Calculated properties

Th3ScAs4 in Pm-3m, cubic by LDA (VWN) => density of states within about 0.4 eV of the Fermi level 0.613 states/eV per atom
ordered Zr0.5Ti0.5O2 in C2/m, monoclinic, (100) face, 6.1 Å film by DFT (PBEsol) => ionization potential 7.68 eV
Hf2CN in R-3m, rhombohedral, zirconium substitutional on hafnium (next to 3 C and 3 N), under -0.5% of biaxial strain in the (0001) plane ({111} on the underlying cubic axes), 1 in 16 by DFT (PBEsol) => density of states within about 0.4 eV of the Fermi level 0.243 states/eV per atom
half-Heusler LiZnN, (110) face, 10.4 Å film by RPBE+D3 => ionization potential 3.57 eV
FeAlGaF9 in P3m1, trigonal by PET-OMat-S (machine-learned potential) => bulk modulus 108 GPa
GdYAl2O6 in R32, rhombohedral by PW91 => largest spin moment on one atom 6.919 μB
ordered InP0.25Sb0.75 in Cm, monoclinic by LAK => theoretical band gap 0.20 eV
ordered Ge0.25Si0.75O2 in Immm, orthorhombic by r2SCAN+D3(BJ) => theoretical widest gap near the Fermi level 4.305 eV, theoretical gap between filled and empty levels 4.305 eV
InGa3PSb3 in Cm, monoclinic by DFT (PBE) (remark: doubtful: it includes the strain energy of another functional's geometry) => energy of formation -0.13 eV per atom
Hf2CuAl3 in Cm, monoclinic, (010) face, 8.6 Å film by DFT (PBEsol) => mean distance to the nearest neighbour 2.593 Å, distance between the film's outermost nuclei 6.801 Å, shortest distance between two atoms 2.394 Å
NaSbSeTe in R3m, (11-20) surface, 10.6 Å film by DFT-LDA => theoretical smallest direct gap 0.802 eV
GaAlNP in P3m1 by PET-OMat-S (machine-learned potential) (remark: without LO-TO splitting) => top optical phonon 519 cm⁻¹
Sn3TiS4Se4 in P3m1, trigonal by PBE+D3(BJ) => lattice constant a 3.689 Å, lattice constant c 23.45 Å
CsNa2 in P63/mmc by DFT-LDA => density 2.033 g/cm³, mean distance to the nearest neighbour 3.920 Å, lattice constant a 7.419 Å, lattice constant c 12.26 Å, mean distance from Na to its 6 nearest neighbours 3.722 Å
PbGa2GeTe2 in C2/m, monoclinic, 2D slab, 1 layer by r2SCAN+D3(BJ) => cleavage energy 0.25 J/m²
Sc2Ge2Te5 in P-3m1, trigonal, neutral tellurium monovacancy (next to 3 Sc), 36-atom cell, from the pure elements by DFT-LDA (remark: doubtful: it includes the strain energy of another functional's geometry) => defect formation energy 3.36 eV
Zn2SiO4 in Pbam, orthorhombic, (010) face, 4.7 Å film by DFT (PBEsol) => mean distance to the nearest neighbour 1.819 Å, distance between the film's outermost nuclei 2.986 Å, shortest distance between two atoms 1.780 Å
InAlPAs in R3m, rhombohedral by DFT (PBE) => theoretical smallest direct gap 0.822 eV
Au3Ag3Sn2 in P-6m2, hexagonal, bismuth substitutional on tin (site 1 of 2), 25% Bi by DFT (PBE) (remark: doubtful) => density of states within about 0.4 eV of the Fermi level 0.277 states/eV per atom
TaMo2 in Fmmm, orthorhombic, (110) face, 6.6 Å film by DFT (PBE) => mean distance to the nearest neighbour 2.632 Å, distance between the film's outermost nuclei 5.071 Å, shortest distance between two atoms 2.586 Å
β-LiAl in Fd-3m, cubic, (110) face, 11.2 Å film by r2SCAN meta-GGA => work function 4.09 eV
delafossite CuGaO2 in R-3m, rhombohedral, neutral gallium monovacancy, 28-atom cell by DFT (PBEsol) => net spin moment of the cell 2.999 μB, largest spin moment on one atom 0.269 μB
PtNiCu2 in C2/m, monoclinic, (010) face, 7.9 Å film by DFT (PBEsol) => density of states within about 0.2 eV of the Fermi level 0.904 states/eV per atom, spin polarisation near the Fermi level -39.86 %, largest spin moment on one atom 0.626 μB
zinc-blende InSb, (110) face, 13.8 Å film by rev-vdW-DF2 => electron affinity 4.27 eV [expt.: electron affinity 4.59 eV (single crystal, (110) face, photoelectric threshold minus gap)]
Al3B2P2As3 in R3m, Si substituting for P (next to 1 B), 1 in 6 by DFT (PBE) => lattice constant a 3.719 Å, lattice constant c 46.97 Å, mean distance from the doped site to its nearest neighbour 1.996 Å, change in volume per atom 0.452 %
SnGeSi in P3m1, In substituting for Ge (next to 1 Ge and 3 Sn), 1 in 8 by DFT (PBE) => substitution energy 0.61 eV
TiAl2 in I4_1/amd, tetragonal by DFT (PBE) => density of states within about 0.4 eV of the Fermi level 0.446 states/eV per atom
ordered ZnSe0.4Te0.6 in R3m, rhombohedral by Stillinger-Weber (force field) => volume 26.1 Å³ per atom
1T-SnSe2 by PBE+D3(BJ) => volume 25.4 Å³ per atom [expt.: volume 25.64 Å³/atom (diffraction)]
Cd3Hg2SeTe4 in I-4m2, tetragonal by Stillinger-Weber (force field) => volume 32.5 Å³ per atom
HfPt2Se5Te in Cm, monoclinic, (010) face, 3.8 Å film by DFT (PBEsol) => ionization potential 5.45 eV
MnS in Fm-3m, cubic, (001) face, 9.9 Å film by DFT (PBEsol) (remark: not the ground state) => mean distance to the nearest neighbour 2.442 Å, distance between the film's outermost nuclei 7.647 Å, shortest distance between two atoms 2.428 Å